First-principles data

compound & symmetry & system & experimental value & theory & computed band gap Eg [eV] \\
\hline
Rb2CuAuBr6 & I4/mmm, no. 139 & - & - & PBE0 & 2.0 \\
CaCoF4(001) & I41/a, no. 88 & 5.5 Å film & - & r2SCAN meta-GGA & 2.3 \\
HfAs(001) & Cmcm, no. 63 & 10.9 Å film & - & HSE12s & 0.0 \\
Hf2ZrRhAu2Al3(010) & Amm2, no. 38 & 17.4 Å film & - & optB88-vdW & 0.0 \\
CaPb3Cu4As4F4 & I4mm, no. 107 & - & - & HSE06 hybrid DFT & 0.0 \\
Mn4Co3Ni(100) & I4/mmm, no. 139 & 10.0 Å film & - & HSE12 & 0.0 \\
Sc2VC2(010) & C2/c, no. 15 & 19.3 Å film & - & HSE06 hybrid DFT & 0.0 \\
Sr2CaTcO6 & I4/m, no. 87 & - & - & MS1 & 0.0 \\
Sr2TcO4 & - & (001) film, about 13 Å thick, with Pb for the outermost Sr & - & TM & 0.0 \\
Sc3Ga4AlAs8 & Pm & - & - & HSE06 hybrid DFT & 1.4 \\
ZrTa2SiC4 & P3m1 & - & - & DFT (PBEsol) & 0.0 \\
MnFePt3Ni3 & Pmmm, no. 47 & - & - & DFT (PBEsol) & 0.0 \\
Ta2Cr(001) & I4/mmm, no. 139 & 9.7 Å film & - & HSE06 hybrid DFT & 0.0 \\
ScZr3In3 & P63/m, no. 176 & - & - & HISS & 0.0 \\
ordered BiSbS0.5Te2.5 & P2/m, no. 10 & ultrathin sheet, 2 layers & - & sX-LDA & 0.7 \\
V2Co3Pt & Cmmm, no. 65 & - & - & AM05 & 0.0 \\
TlHgCl3 & Pnma & (010) surface, 8.6 Å film & bulk TlHgCl3 (Pnma): band gap 2.74 eV (single crystal, 292 K, optical absorption edge) & HSE06 hybrid DFT & 3.9 \\
BeZnS2(010) & Cm, no. 8 & 7.2 Å film & - & HSE06 hybrid DFT & 4.2 \\
PtFeO2 & - & (11-20) slab, about 8 Å thick (on the ordered crystal's own axes), with Co for the outermost Fe & - & HSE06 hybrid DFT & 0.0 \\
B8 AlP & - & - & AlP (F-43m): band gap 2.45 eV (300 K) & r²SCAN+rVV10 & 0.0 \\
ordered Cd0.8Hg0.2Se0.2Te0.8(010) & Cm, no. 8 & 9.1 Å film & - & HISS & 2.3 \\
Ge4SSe2Te & Pm & sheet, 2 layers & - & GW (G0W0 from r²SCAN) & 1.8 \\
TiPtSe2Te2 & Cm, no. 8 & - & - & HSE06 hybrid DFT & 0.0 \\
Fe2Rh2Pt5(001) & Fmmm, no. 69 & 11.5 Å film & - & DFT (PBEsol) & 0.0 \\
PbSnSTe(010) & Cm, no. 8 & 6.4 Å film & - & r2SCAN meta-GGA & 0.8 \\
Sc2HfGa & P4/mmm & (110) surface, 9.0 Å film & - & HSE12s & 0.0 \\
SrCuGe & P63/mmc & - & - & HSE06 hybrid DFT & 0.0 \\
Pb3Zn2S5 & C2/m & (010) surface, 4.1 Å film & - & rev-vdW-DF2 & 1.7 \\
HfSn4S9Se & Cm, no. 8 & - & - & HSE06+D3(BJ) & 1.4 \\
Hf2C & Fd-3m, no. 227 & - & - & HSE06 hybrid DFT & 0.0 \\
Zr2TiNi & P4mm, no. 99 & - & - & HSEsol & 0.0 \\
Zr2PdH2 & I4/mmm, no. 139 & - & - & r²SCAN-L & 0.0 \\